First-principles data

TiMo in P2_1/m, monoclinic, (001) face, film thickness 10.1 Å | GGA-PBEsol | theoretical electronic band gap: 0.00 eV
YBiV2O8 in I-4m2, tetragonal | GW (G₀W₀@PBEsol) | theoretical electronic band gap: 4.44 eV [experiment: Bi0.5Y0.5VO4 (alloy, I41/amd): band gap 2.7 eV (diffuse reflectance onset)]
ordered Bi2S1.5Se1.5 in C2/m, monoclinic, two-dimensional structure, 2 ML | PBE+D3 | theoretical electronic band gap: 0.64 eV
β-SiC, (110) face, slab thickness 10.8 Å, H-passivated | r²SCAN | theoretical electronic band gap: 2.21 eV [experiment: bulk SiC (F-43m): band gap 2.3 eV]
InAlPSb in R3m, rhombohedral, (11-20) face, film thickness 8.6 Å | PW91 | theoretical electronic band gap: 1.19 eV
In2AlP3 in P-3m1, trigonal, (10-10) face, film thickness 9.8 Å | GGA-PBE | theoretical electronic band gap: 0.00 eV
BaPtGe in P2_13, cubic, (001) face, film thickness 13.7 Å | GGA-PBE | theoretical electronic band gap: 0.00 eV
ordered Hg0.5Zn0.5S in P6_3mc, hexagonal, (10-10) face, film thickness 10.2 Å | GGA-PBEsol | theoretical electronic band gap: 0.73 eV
ordered Ge0.25Si0.75 in P3m1, trigonal, (11-20) face, slab thickness 11.7 Å, H-passivated | PBE0@PBE | theoretical electronic band gap: 2.37 eV
Ag2Se in Fm-3m, cubic | LDA | theoretical electronic band gap: 0.00 eV [experiment: Ag2Se (phase not stated): band gap 0.15 eV (298 K, direct)]
TaNbWC3 in I4mm, tetragonal | MS2 | theoretical electronic band gap: 0.00 eV
SnO2 in P3_121, trigonal | GGA-PBE | theoretical electronic band gap: 1.84 eV [experiment: SnO2 (P42/mnm): band gap 3.59 eV]
Co4HfZrSi4 in C2/m, monoclinic, (010) face, film thickness 7.5 Å | GGA-PBE | theoretical electronic band gap: 0.00 eV
RbKTiCl6 in F-43m, cubic | HSE03 | theoretical electronic band gap: 3.16 eV
TiOBr in Pmmn, orthorhombic, two-dimensional structure, 2 ML | r²SCAN | theoretical electronic band gap: 0.00 eV [experiment: bulk TiOBr (Pmmn): band gap 1.65 eV]
ordered Al0.5In0.5N in P4/mmm, tetragonal | HSE06@PBE | theoretical electronic band gap: 2.39 eV [experiment: Al0.5In0.5N (alloy, wurtzite, P63mc): optical gap 2.56 eV (film, sputtered on sapphire, degenerate n-type 10^20-10^21 cm-3, Burstein-Moss shifted)]
TiSiO4 in Cmmm, orthorhombic | AM05 | theoretical electronic band gap: 1.06 eV
ordered In0.5Al0.5Sb in P-4m2, tetragonal | GGA-PBE | theoretical electronic band gap: 0.33 eV
ordered Mg0.5Zn0.5Br2 in C2/m, monoclinic, two-dimensional structure, 1 layer thick | PBE+D3(BJ) | theoretical electronic band gap: 3.50 eV
1T-NbSe2 in P-3m1, trigonal, two-dimensional structure, 3 ML | r²SCAN | theoretical electronic band gap: 0.00 eV [experiment: bulk NbSe2 (2H, P63/mmc): band gap 0 eV (a metal, no gap)]
SnSb2Te4 in R-3m, sheet, 1 layer | rev-vdW-DF2 | theoretical electronic band gap: 0.66 eV
Ga4AlAs5 in Cm | HSE06@PBE | theoretical electronic band gap: 1.66 eV [experiment: Al0.2Ga0.8As (alloy, F-43m): band gap 1.7 eV (film, host layers of quantum well solar cell)]
B3 TiC, (110) face, film thickness 14.9 Å | HSE06 | theoretical electronic band gap: 0.81 eV
LaRhSi3 in I4mm, tetragonal, (100) face, film thickness 8.6 Å | r²SCAN+rVV10 | theoretical electronic band gap: 0.00 eV [experiment: bulk LaRhSi3 (I4mm): band gap 0 eV (a metal, no gap)]
CrSn2, (0001)-oriented film, with a thickness of about 7 Å | GGA-PBEsol | theoretical electronic band gap: 0.00 eV
K2PdO2 in Immm, orthorhombic | HSE06@PBE | theoretical electronic band gap: 3.19 eV
ordered AlAs0.5Sb0.5 in P3m1, trigonal | HSE06@PBE | theoretical electronic band gap: 0.95 eV
Si3H, sheet | r²SCAN | theoretical electronic band gap: 1.37 eV
TiVGe2Si2 in C2, monoclinic | revPBE | theoretical electronic band gap: 0.00 eV
ordered ZnSe0.5Te0.5 in P2, monoclinic | HSEsol | theoretical electronic band gap: 1.34 eV [experiment: ZnSe0.5Te0.5 (alloy, F-43m): band gap 2.12 eV]
rock salt CsF | HSE06@PBE | theoretical electronic band gap: 7.52 eV [experiment: band gap 9.9 eV]
AlNbO4 in P2_1, monoclinic, (100) face, film thickness 4.9 Å | HSE06 | theoretical electronic band gap: 4.53 eV